Simulation summary

When CdS6Sn5 (Pm) (-1.5% biaxial strain parallel to (010)) is calculated with rVV10, the directionally averaged hole effective mass (harmonic mean) is 0.386 mₑ, the energy difference ΔE with respect to the unstrained lattice is 2.187 meV/atom and the mean in-plane stress (negative in compression) is -0.960 GPa.

We ran DFT (PBEsol) on TiAuCu2 (P4/mmm) (-2% biaxial strain in the (001) plane) and found that its mean density of states in a window of roughly ±0.2 eV centred on E_F is 0.778 states/eV per atom, its spin polarization around the Fermi energy is 21.61 %, its largest local magnetic moment (spin contribution) is 0.365 μ_B, its energy difference ΔE with respect to the unstrained lattice is 4.847 meV/atom and its mean in-plane stress (negative in compression) is -2.401 GPa.

When Ni3Au2Cd3 (Pmmm) (-0.8% biaxial strain in the (001) plane) is calculated with DFT (PBE), the first-shell Ni bond distance (max.) is 2.947 Å and the lattice strain perpendicular to the (001) planes is 0.996 %.

When Hf2ZrTaSe8 (P2/m) (+1% uniaxial strain along [010]) is calculated with r²SCAN+D3(BJ), the lattice constant a is 6.378 Å, the lattice constant b is 3.715 Å, the lattice parameter c is 12.38 Å, the crystal density is 7.140 g cm⁻³, the mean distance to the closest neighbouring atom is 2.639 Å and the shortest bond length from Ta to its first coordination sphere is 2.608 Å.

When Cu (Fm-3m) is calculated with DFT (PBEsol), the electronic DOS g(E_F) is 0.298 states/eV per atom and the mean carrier speed at the Fermi energy is 10.88 10⁵ m/s.

We ran DFT (PBEsol) on BiIn2O6Y (P-3m1) (+4.5% biaxial strain parallel to (0001)) and found that its lattice strain perpendicular to the (0001) planes is -5.429 %.

When Al2AsGaN2 (P2_1) is calculated with WC (remark: doubtful: it includes the strain energy of another functional's geometry), the E_form is -0.86 eV/atom.

We ran DFT (PBE) on GeMgN2 (R3m) (+1.5% biaxial strain parallel to (0001)) and found that its lowest ω_opt(Γ) (< 0 if imaginary) is 149.8 cm⁻¹.

When graphite (C) (P6_3/mmc) (+1% biaxial strain parallel to (0001)) is calculated with vdW-DF, the V/N is 9.5 A^3/atom. As measured, unstrained C (P63/mmc) has a volume of 8.82 Å³/atom (diffraction).

We ran SevenNet-0 (machine-learned potential) on BaCs2O12V4 (P4/mmm) and found that its elastic modulus C44 is 10.11 GPa, its VRH Poisson's ratio is 0.342, its speed of sound (longitudinal, polycrystalline) is 4.069 km s⁻¹, its speed of sound (shear waves, polycrystal) is 1.996 km s⁻¹ and its Debye characteristic temperature from elastic data is 242.7 K.

We ran DFT (PBE) on Fe3Mn3N2Sn2 (P-4m2) (+1.6% biaxial strain parallel to (100)) and found that its lattice parameter c is 7.969 Å, its crystal density is 8.121 g cm⁻³, its mean distance to the closest neighbouring atom is 2.120 Å, its shortest bond length from Fe to its first coordination sphere is 1.931 Å, its first-shell Fe bond distance (max.) is 1.986 Å and its lattice strain perpendicular to the (100) planes is -1.219 %.

We ran PET-OMat-S (machine-learned potential) on C2NbTa (P-6m2) (+1.6% biaxial strain parallel to (0001)) and found that its lowest ω_opt(Γ) (< 0 if imaginary) is 182.8 cm⁻¹.

When PtSiZn (P-62m) (under 3 GPa) is calculated with SevenNet-l3i5 (machine-learned potential), the V/N is 14.5 A^3/atom.

We ran r2SCAN meta-GGA on Ni2PdSn (Fm-3m) and found that its V/N is 13.8 A^3/atom.

We ran r²SCAN+rVV10 on FeI2 (P-3m1) (ε_[11-20] = +2%, uniaxial) and found that its mean density of states in a window of roughly ±0.4 eV centred on E_F is 0.764 states/eV per atom, its largest local magnetic moment (spin contribution) is 3.510 μ_B, its energy difference ΔE with respect to the unstrained lattice is 2.050 meV/atom and its stress along the uniaxial loading direction (positive for tension) is 1.052 GPa. Measurements on unstrained FeI2 (P-3m1) find an ordered moment of 3.7 μB (for Fe).

When Nb3O8W (Cmmm) is calculated with r²SCAN+rVV10, the mean density of states in a window of roughly ±0.4 eV centred on E_F is 0.423 states/eV per atom.

When EuZn2PAs (P3m1) (+3.6% shear strain between [11-20] and [1-100]) is calculated with DFT (PBE) (remark: doubtful), the mean density of states in a window of roughly ±0.2 eV centred on E_F is 0.369 states/eV per atom and the spin polarization around the Fermi energy is 83.81 %.

We ran SevenNet-0 (machine-learned potential) on thiospinel MnS4Sc2 (ε_[001] = +1.6%, uniaxial) and found that its V/N is 21.4 A^3/atom. Experiment gives unstrained MnS4Sc2 (Fd-3m) a volume of 21.30 Å³/atom (diffraction).

We ran DFT (PBE) on Cd4Hg2S5Se (P3m1) (+1.5% biaxial strain parallel to (11-20)) and found that its energy difference ΔE with respect to the unstrained lattice is 3.033 meV/atom and its mean in-plane stress (negative in compression) is 1.191 GPa.

When 2H-AsGa is calculated with PBE+D3(BJ), the V/N is 23.2 A^3/atom. Experiment gives AsGa (F-43m) a volume of 22.59 Å³/atom (diffraction).

When AlAs2CuLi2 (R3m) (under 10 GPa) is calculated with DFT (PBE), the mean density of states in a window of roughly ±0.2 eV centred on E_F is 0.076 states/eV per atom.

When InAl2N3 (P3m1) is calculated with PBE+SOC, the calculated min. direct gap is 1.174 eV.

When C5HfTa2V2 (Immm) (+1.6% (010) biaxial strain, out-of-plane dimension fixed) is calculated with DFT (PBEsol), the calculated energy band gap is 0.00 eV.

When X1-Lu2O5Si (-2.25% biaxial strain parallel to (001)) is calculated with DFT (PBE), the V/N is 12.2 A^3/atom. In the lab, unstrained Lu2O5Si (P21/c) shows a volume of 12.04 Å³/atom (diffraction).